Simulation summary

CaAgGa4 (C2/m) was studied in PET-OMAD-S (machine-learned potential), where its bulk modulus K equals 60 GPa.
Within MACE-MPA-0 (machine-learned potential), CaPtGeSi2 (I4mm) is found to have a bulk modulus K of 95 GPa.
AgCuIn2Bi2 (F222) was studied in PET-MAD-S 1.6 (machine-learned potential), where its bulk modulus K equals 59 GPa.
tetragonal Fe4Co4Ni5 (I4/m, #87) was studied in PET-OMat-S (machine-learned potential), where its bulk modulus K equals 184 GPa.
cubic TiRuRhZn (F-43m, #216) was studied in DFT (PBEsol), where its bulk modulus K equals 219 GPa.
Nb2TaMo5W (Cm) was studied in PET-OMat-S (machine-learned potential), where its bulk modulus K equals 232 GPa.
Ti4Mn3Ir (Pmmm) was studied in SevenNet-0 (machine-learned potential), where its bulk modulus K equals 218 GPa.
trigonal CdCo2F6 (P-31m, #162) was studied in MACE-MPA-0 (machine-learned potential), where its bulk modulus K equals 75 GPa.
cubic Ti4Au4Al3Tl (P-43m, #215) was studied in HISS, where its bulk modulus K equals 135 GPa.
Within MACE-MPA-0 (machine-learned potential), monoclinic Ca2Cu2Sn (C2/c, #15) is found to have a bulk modulus K of 42 GPa.
Within DFT (PBEsol), ZrCu2Ga (P63/mmc) is found to have a bulk modulus K of 144 GPa.
Within PET-OMat-S (machine-learned potential), Zr3RhCo2Ga3 (P-62m) is found to have a bulk modulus K of 143 GPa.
Within DFT-LDA, orthorhombic LiCuZnHfS4 (P222, #16) is found to have a bulk modulus K of 71 GPa.
tetragonal Mn3Co5Ni2 (P4mm, #99) was studied in PET-OMat-S (machine-learned potential) (remark: not the ground state), where its bulk modulus K equals 102 GPa.
Within GFN1-xTB (tight binding), GaAl3As2PBi (Cm) is found to have a bulk modulus K of 52 GPa.
Within HSE06 hybrid DFT, Mg2PtPd (Cmmm) is found to have a bulk modulus K of 116 GPa.
Within r2SCAN meta-GGA, BeZnSiGeAs4 (I-4) is found to have a bulk modulus K of 78 GPa.
Ti4RuFe3 (P4/mmm) was studied in DFT (PBEsol), where its bulk modulus K equals 215 GPa.
trigonal Ti2N (P-31m, #162) was studied in DFT (PBEsol), where its bulk modulus K equals 215 GPa.
rhombohedral Hf3NbN4 (R-3m, #166) was studied in PET-OMat-S (machine-learned potential), where its bulk modulus K equals 260 GPa.
Within DFT (PBEsol), tetragonal ZrRhAl5 (P4/mmm, #123) is found to have a bulk modulus K of 121 GPa.
Within DFT (PBEsol), tetragonal TiTaMo2 (P4mm, #99) is found to have a bulk modulus K of 206 GPa.
Within PET-OMat-S (machine-learned potential), cubic Mn3Ge (Pm-3n, #223) is found to have a bulk modulus K of 157 GPa. In the lab, Mn3Ge (hexagonal kagome, antiferromagnetic, P63/mmc) shows a bulk modulus of 65.9 GPa (single crystal, 300 K, resonant ultrasound spectroscopy).
Within PET-OMat-S (machine-learned potential), monoclinic W2Ga2Al7 (C2/m, #12) is found to have a bulk modulus K of 110 GPa.